Simulation summary

Calculations on tetragonal CdCrSi₄O₁₀ (P4/ncc) with HSE06 yield an average volume per atom of 13 Å³ per atom. Experimentally, SnTe (Fm-3m) has a volume of 31.55 Å³/atom (diffraction). With r2SCAN, we obtain for tetragonal SnTe (stannous telluride) (I4/mmm) an average volume per atom of 34 Å³ per atom. Calculations on monoclinic CBr₃F₃Ge (C2/m) (at 2 GPa) with r2SCAN+D3(BJ) yield an average volume per atom of 21 Å³ per atom. Calculations on hexagonal ScMo₂B₆ (P6/mmm) with SevenNet-l3i5 (machine-learned potential) yield an average volume per atom of 9 Å³ per atom. Calculations on triclinic C₁₀H₆Br₂N₂O₄ (P-1) (at 2 GPa) with rVV10 (remark: doubtful: the cell isn't fully relaxed) yield an average volume per atom of 11 Å³ per atom. Calculations on orthorhombic In₃AlP₂Sb₂ (Fmm2) with PET-MAD-S 1.6 (machine-learned potential) yield an average volume per atom of 29 Å³ per atom. Calculations on tetragonal Fe₂Co₂Al₃Si (P4/mmm) (P4/mmm order with 8% unlike pairs) with PBEsol yield an average volume per atom of 11 Å³ per atom. Calculations on BaAuN (C2/c) with PET-OMat-S (machine-learned potential) yield an average volume per atom of 24 Å³ per atom. With MACE-MPA-0 (machine-learned potential), we obtain for tetragonal MnPd₃Zn₄ (P4/mmm) (-1% biaxial strain in the (001) plane) an average volume per atom of 14 Å³ per atom. With PBEsol, we obtain for tetragonal Ta₂Au₃ (I4/mmm) (-1% uniaxial strain along [100]) an average volume per atom of 17 Å³ per atom. Calculations on MgCd2Y3Au2Ag (Ama2) with r2SCAN+rVV10 yield an average volume per atom of 22 Å³ per atom. With PET-OMAD-S (machine-learned potential), we obtain for tetragonal HgInGa₄Se₈ (P-42m) an average volume per atom of 25 Å³ per atom. Calculations on tetragonal Ag₈Al (I4/mmm) with PBEsol yield an average volume per atom of 16 Å³ per atom. Calculations on trigonal Cs₂La₂TeSe₃ (P3m1) with SevenNet-0+D3(BJ) (machine-learned potential) yield an average volume per atom of 37 Å³ per atom. With rev-vdW-DF2, we obtain for rhombohedral Zr₃TiS₈ (R-3m) (at 1 GPa) an average volume per atom of 22 Å³ per atom. Calculations on Mg2TiSiN4 (Pmn21) with SevenNet-l3i5 (machine-learned potential) yield an average volume per atom of 12 Å³ per atom.